First-principles data

GW (G₀W₀@PBE) predicts that monoclinic WMoS2Se2 (Pm) (uniaxial strain ε = +4.5% along [100]) has a calculated band gap of 1.19 eV. Experimentally, WMoS2Se2 (alloy, P63/mmc) has an optical gap of 1.74 eV (nanostructure, UV-Vis absorbance).